L11 NiCu (R-3m) | GGA-PBEsol (remark: doubtful) | mean density of states in a window of roughly ±0.2 eV centred on EF: 0.856 states/eV per atom
ordered Ge1.5Si1.5N4 (R3) | revTPSS | average electron effective mass: 0.33 m0
BiSbSeTe2, 2D slab, uniaxial strain of +3.2% in the sheet plane, transverse to the shortest primitive vector | GGA-PBE | harmonic average of the effective mass of holes over crystal directions: 0.515 m0 | energy difference ΔE with respect to the unstrained lattice: 5.786 meV/atom | uniaxial stress (tension positive): 1.822 N/m
hexagonal vanadium diboride, (0001) plane strained biaxially by -3% | GGA-PBE | average volume per atom: 7.5 A^3/atom [expt.: unstrained VB2 (P6/mmm): volume 7.93 Å³/atom (295 K, diffraction)]
CuAu-ordered Ga0.5In0.5P (P-4m2), (001) plane strained biaxially by +1.6% | PET-OMat-S (machine-learned potential) | average volume per atom: 23.9 A^3/atom
Ge2O3 (P21/c) | r²SCAN | ΔHf: -1.48 eV atom⁻¹
arsenic(V) oxide (Fdd2), (100) plane strained biaxially by +2.4% | MACE-MPA-0 (machine-learned potential) | energy difference ΔE with respect to the unstrained lattice: 2.213 meV/atom | mean in-plane normal stress in the tension-positive convention: 0.855 GPa
h-BN (P63/mmc) | GGA-PBE (remark: doubtful) | harmonic average of the effective mass of holes over crystal directions: 0.977 m0
FeMn2Pb2O8 (P21/m) | r²SCAN | largest local magnetic moment (spin contribution): 3.560 μ_B
SnGeO2S2 (Cmmm) | MACE-MPA-0 (machine-learned potential) | incompressibility: 79 GPa
ordered Al0.25Ga0.75N (Cm), shear strain of +4.5% between the [001] and [010] directions | PET-MAD-S 1.6 (machine-learned potential) | energy difference ΔE with respect to the unstrained lattice: 8.213 meV/atom | σ_shear: 5.267 GPa
rubidium bisulfate (P21/c) | GGA-PBEsol | average electron effective mass: 0.52 m0